Computed values

compound, space group, case, method, remark, result, measured
Al2SeS, -, "sheet, two layers, parallel, Se over S", HSE06, -, calculated smallest direct gap 3.311 eV, -
In2SeS, -, sheet, PBE+D3(BJ), -, unit-cell parameter a 3.936 Å; mean nearest-neighbor separation 2.594 Å; z_max − z_min of the atomic positions 5.284 Å, -
orthorhombic AlGaPAs, Pmm2, "m/n superlattice, m = 1, n = 1", PBEsol, -, crystal density 3.910 g cm⁻³; mean nearest-neighbor separation 2.394 Å; unit-cell parameter a 3.933 Å; b lattice parameter 3.935 Å; length of lattice vector c 5.560 Å; average distance from Ga to its 4 nearest neighbors 2.408 Å, -
Cd3ZnTeSSe2, Pm, 3 + 3 superlattice, Stillinger-Weber (force field), -, volume per atom 27.0 Å³ per atom, -
ZrTiBr2, -, nanosheet, LDA, doubtful: it includes the strain energy of another functional's geometry, ΔHf -1.10 eV per atom, -
diamond cubic Si, Fd-3m, -, SevenNet-0 (machine-learned potential), -, volume per atom 20.4 Å³ per atom, "volume 20.02 Å³/atom (298 K, diffraction)"
monoclinic ScGaN2, C2/m, -, SevenNet-0 (machine-learned potential), -, volume per atom 10.7 Å³ per atom, -
molybdenum ditelluride (MoTe2), -, "nanosheet, bilayer, 180° twist, Te on top of Mo", rev-vdW-DF2, -, E_vac − E_CBM 4.08 eV, -